In experiments on unstrained GeO2 (rutile, P42/mnm), the highest zone-centre phonon is 870 cm⁻¹ (single crystal, nonpolarized backscattering Raman). At the rigid-ion Morse (force field) level, rutile germania [P4<sub>2</sub>/mnm, no. 136] (+2% [001] uniaxial strain) (remark: without LO-TO splitting) shows a maximum zone-center phonon frequency (no LO-TO splitting) of 969 1/cm. When SiZrO4 (zircon, tetragonal, I41/amd) is measured, the highest zone-centre phonon is 1008 cm⁻¹ (Raman spectroscopy). At the PBE level, SiZrO<sub>4</sub> [I-4m2, no. 119] (remark: without LO-TO splitting) shows a maximum zone-center phonon frequency (no LO-TO splitting) of 759 1/cm. According to r2SCAN, a sheet of Sb2Te3 (-2% biaxial strain in its plane) (remark: without LO-TO splitting) has a maximum zone-center phonon frequency (no LO-TO splitting) of 183 1/cm. At the r2SCAN level, a sheet of TlI (+1% biaxial strain in its plane) (remark: without LO-TO splitting) shows a maximum zone-center phonon frequency (no LO-TO splitting) of 90 1/cm. According to MACE-MPA-0 (machine-learned potential), Fe<sub>3</sub>NiP<sub>4</sub> [Cm, no. 8] (remark: without LO-TO splitting) has a maximum zone-center phonon frequency (no LO-TO splitting) of 301 1/cm. According to PBE, SrCaS<sub>2</sub> [R-3m, no. 166] (remark: without LO-TO splitting) has a maximum zone-center phonon frequency (no LO-TO splitting) of 250 1/cm. In experiments on Cs2AgInCl6 (Fm-3m), the highest zone-centre phonon is 298 cm⁻¹ (powder, Raman spectroscopy). According to PBEsol, cesium silver indium chloride double perovskite (remark: without LO-TO splitting) has a maximum zone-center phonon frequency (no LO-TO splitting) of 276 1/cm. At the LDA level, Mg<sub>2</sub>ZnO<sub>3</sub> [P-3m1, no. 164] (+1% [0001] uniaxial strain) (remark: without LO-TO splitting) shows a maximum zone-center phonon frequency (no LO-TO splitting) of 631 1/cm. At the r2SCAN level, ilmenite-type zinc metasilicate [R-3, no. 148] (remark: without LO-TO splitting) shows a maximum zone-center phonon frequency (no LO-TO splitting) of 794 1/cm. At the SevenNet-0 (machine-learned potential) level, Ag<sub>2</sub>SnF<sub>6</sub> [P-31m, no. 162] (remark: without LO-TO splitting) shows a maximum zone-center phonon frequency (no LO-TO splitting) of 492 1/cm. At the MACE-MPA-0+D3(BJ) (machine-learned potential) level, KScSn<sub>2</sub>O<sub>6</sub> [P4/mmm, no. 123] (remark: without LO-TO splitting) shows a maximum zone-center phonon frequency (no LO-TO splitting) of 809 1/cm. Experiment gives CuGaSe2 (chalcopyrite, I-42d) at ambient pressure a highest zone-centre phonon of 273 cm⁻¹ (single crystal, E mode, Raman). At the PBE level, chalcopyrite copper gallium selenide (at p = 6 GPa) (remark: without LO-TO splitting) shows a maximum zone-center phonon frequency (no LO-TO splitting) of 267 1/cm. According to PBEsol, Ru2B3 [P63/mmc] (+0.5% biaxial strain in the (0001) plane) (remark: without LO-TO splitting) has a maximum zone-center phonon frequency (no LO-TO splitting) of 724 1/cm. When unstrained WSe2 (P63/mmc) is measured, the highest zone-centre phonon is 310 cm⁻¹ (resonant Raman scattering). According to PBE+D3(BJ), 2H-WSe2 [P63/mmc] (+1.5% biaxial strain in the (0001) plane) (remark: without LO-TO splitting) has a maximum zone-center phonon frequency (no LO-TO splitting) of 301 1/cm. According to PET-OMAD-S (machine-learned potential), SbGa<sub>2</sub>As<sub>3</sub> [P3m1, no. 156] (remark: without LO-TO splitting) has a maximum zone-center phonon frequency (no LO-TO splitting) of 264 1/cm. At the EAM (force field) level, Mg<sub>3</sub>PdNi<sub>8</sub> [P-4m2, no. 115] (remark: without LO-TO splitting) shows a maximum zone-center phonon frequency (no LO-TO splitting) of 329 1/cm. At the PET-OMAD-S+D3(BJ) (machine-learned potential) level, a two-dimensional (2D) nanosheet of zirconium(IV) sulfide (ε<sub>xx</sub> = +1.5%, other strain components zero, x ∥ shortest lattice vector) (remark: without LO-TO splitting) shows a maximum zone-center phonon frequency (no LO-TO splitting) of 339 1/cm. Experimentally, unstrained C (diamond, Fd-3m) has a highest zone-centre phonon of 1332 cm⁻¹ (single crystal, T2g, Raman). According to r2SCAN+D3(BJ), C [Fd-3m] (-1% biaxial strain in the (111) plane) (remark: without LO-TO splitting) has a maximum zone-center phonon frequency (no LO-TO splitting) of 1366 1/cm. According to Stillinger-Weber (force field), CdHgZnSe<sub>3</sub> [P3m1, no. 156] (remark: without LO-TO splitting) has a maximum zone-center phonon frequency (no LO-TO splitting) of 313 1/cm. At the AM05 level, W2MoSi6 [C222] (remark: without LO-TO splitting) shows a maximum zone-center phonon frequency (no LO-TO splitting) of 430 1/cm. In the lab, KLuS2 (R-3m) at ambient pressure shows a highest zone-centre phonon of 287 cm⁻¹ (single crystal, 300 K, Raman). According to PBEsol, KLuS2 [R-3m] (at 2 GPa) (remark: without LO-TO splitting) has a maximum zone-center phonon frequency (no LO-TO splitting) of 293 1/cm. According to PBEsol, RuNiAl<sub>2</sub> [P4/mmm, no. 123] (-1% [100] uniaxial strain) (remark: without LO-TO splitting) has a maximum zone-center phonon frequency (no LO-TO splitting) of 385 1/cm. At the PET-OMat-S (machine-learned potential) level, PbMg2N2 [P-3m1] (remark: without LO-TO splitting) shows a maximum zone-center phonon frequency (no LO-TO splitting) of 454 1/cm. According to WC, In<sub>3</sub>Sn [C2/m, no. 12] (remark: without LO-TO splitting) has a maximum zone-center phonon frequency (no LO-TO splitting) of 113 1/cm.